{"compound": "BeCu2SiS4", "space_group": "Amm2", "method": "PET-MAD-S 1.6 (machine-learned potential)", "ΘD (elastic) [K]": 431.9}
{"compound": "Y2CrFeIn", "space_group": "Pmmm", "system": "1 + 1 superlattice", "method": "DFT-PBEsol", "ΘD (elastic) [K]": 298.1}
{"compound": "TaNbCo", "space_group": "P4/mbm", "system": "1 + 1 superlattice", "method": "DFT-PBEsol", "ΘD (elastic) [K]": 338.9}
{"compound": "TaWAs2", "space_group": "Pmc2_1", "system": "1 + 1 superlattice", "method": "PET-OMat-S (machine-learned potential)", "ΘD (elastic) [K]": 311.4}
{"compound": "TaZrInGa", "space_group": "P4mm", "method": "DFT-HSE06", "ΘD (elastic) [K]": 300.3}
{"compound": "ZrTaV4", "space_group": "F-43m", "system": "1 + 1 superlattice", "method": "PET-MAD-S 1.6 (machine-learned potential)", "ΘD (elastic) [K]": 303.4}
{"compound": "Ga2AlBP3Sb", "space_group": "P3m1", "system": "1 + 1 superlattice", "method": "MACE-MPA-0 (machine-learned potential)", "ΘD (elastic) [K]": 324.2}
{"compound": "MnNbCo4", "space_group": "F-43m", "system": "1 + 1 superlattice", "method": "MACE-MPA-0 (machine-learned potential)", "ΘD (elastic) [K]": 427.9}
{"compound": "YScN2", "space_group": "P4/nmm", "system": "2 + 2 superlattice", "method": "DFT-r2SCAN", "ΘD (elastic) [K]": 728.3}
{"compound": "ordered Mg0.5Zn0.5S", "space_group": "P3m1", "system": "3 + 3 superlattice", "method": "HISS", "ΘD (elastic) [K]": 363.4}
{"compound": "AlGaSSe2", "space_group": "Imm2", "system": "1 + 1 superlattice", "method": "PET-OMat-S (machine-learned potential)", "ΘD (elastic) [K]": 258.6}
{"compound": "WRu3Al2", "space_group": "Cmmm", "method": "PET-MAD-S 1.6 (machine-learned potential)", "ΘD (elastic) [K]": 455.1}
{"compound": "HfIrSi", "space_group": "Pnma", "method": "PET-OMAD-S (machine-learned potential)", "ΘD (elastic) [K]": 345.5, "expt.": "Debye temperature 323 K (orthorhombic Co2Si-type, ceramic, calorimetric, low-temperature heat capacity)"}
{"compound": "HfZrCN", "space_group": "P-6m2", "system": "2 + 2 superlattice", "method": "PET-OMat-S (machine-learned potential)", "ΘD (elastic) [K]": 552.7}
{"compound": "Mn2Co2SiGe", "space_group": "P-6m2", "system": "1 + 1 superlattice", "method": "DFT (LDA)", "ΘD (elastic) [K]": 481.9}
{"compound": "Lu2NiIrAl4", "space_group": "Amm2", "system": "1 + 1 superlattice", "method": "MACE-MPA-0 (machine-learned potential)", "ΘD (elastic) [K]": 324.5}
{"compound": "MgAsP", "space_group": "I212121", "system": "1 + 1 superlattice", "method": "DFT-r2SCAN", "ΘD (elastic) [K]": 315.5}
{"compound": "LaScAl4", "space_group": "F-43m", "system": "1 + 1 superlattice", "method": "SevenNet-0 (machine-learned potential)", "ΘD (elastic) [K]": 303.4}
{"compound": "Ni2PdPtSi2", "space_group": "P4mm", "system": "1 + 1 superlattice", "method": "PET-OMat-S (machine-learned potential)", "ΘD (elastic) [K]": 355.8}
{"compound": "CsBaSb", "space_group": "P63/mmc", "method": "vdW-DF-C09", "ΘD (elastic) [K]": 174.6}
{"compound": "Y2SnGe", "space_group": "Amm2", "system": "1 + 1 superlattice", "method": "PET-MAD-S 1.6 (machine-learned potential)", "ΘD (elastic) [K]": 305.4}
{"compound": "Hg2ZnCdS4", "space_group": "Cm", "system": "1 + 1 superlattice", "method": "PET-MAD-S 1.6 (machine-learned potential)", "ΘD (elastic) [K]": 197.2}
{"compound": "Cd3MgSe2S2", "space_group": "R3m", "system": "2 + 2 superlattice", "method": "DFT-PBEsol", "ΘD (elastic) [K]": 211.0}
{"compound": "CoAgCu4", "space_group": "Amm2", "system": "1 + 1 superlattice", "method": "MACE-MPA-0 (machine-learned potential)", "ΘD (elastic) [K]": 306.2}
{"compound": "BaAg2ZnGe", "space_group": "Imm2", "method": "PET-OMat-S (machine-learned potential)", "remark": "doubtful: it relaxed to a cell whose proportions differ from the given one's by over 8%", "ΘD (elastic) [K]": 170.8}
{"compound": "HfTiCo2B6", "space_group": "Amm2", "system": "1 + 1 superlattice", "method": "PET-OMat-S (machine-learned potential)", "ΘD (elastic) [K]": 790.5}
{"compound": "Gd2VAsO8", "space_group": "I-4m2", "system": "1 + 1 superlattice", "method": "PET-OMat-S (machine-learned potential)", "ΘD (elastic) [K]": 402.2}
{"compound": "Ga4Se3STe2", "space_group": "Cm", "method": "SevenNet-l3i5 (machine-learned potential)", "ΘD (elastic) [K]": 169.7}